Calculated properties

formula; symmetry; observed; functional; calculated energy band gap [eV]
BaAg₂SiSe₄; I222, orthorhombic; BaAg2SiSe4 (tetragonal, I-42m): band gap 1.83 eV; DD-r2SCANH with spin-orbit coupling; 1.59
ScSnO(BO3); Pnma; -; HSE06; 3.94
Na2TlAgF6; R3; -; r2SCAN; 1.31
gold(I) fluoride; Cmcm, orthorhombic; -; r2SCAN; 0.00
BeAuScS3; P-3m1; -; HSE06; 1.91
LiGeON; Pnma; -; HSE06; 4.74
CdIBr; P3m1; -; rev-vdW-DF2; 1.97
cubic antiperovskite Mg₃SbN; -; Mg3SbN (Pm-3m): smallest direct gap 1.3 eV (film, 295 K, optical absorption onset); HSE06; 1.42